Task: estimate the GGA-PBE result for cubic Ni3VS4 (#215).
Answer: formation energy per atom -0.62 eV per atom

Task: estimate the r²SCAN result for tetragonal ThPd2 (#139).
Answer: formation energy per atom -0.81 eV per atom

Task: estimate the r²SCAN result for tetragonal AcRhSi3 (#107).
Answer: formation energy per atom -0.78 eV per atom

Q: What does r2SCAN+rVV10 give for L12 ThRh3?
A: The formation energy per atom is -0.73 eV per atom.
Experiment gives it a formation enthalpy of -241 kJ/mol (high-temperature direct synthesis calorimetry).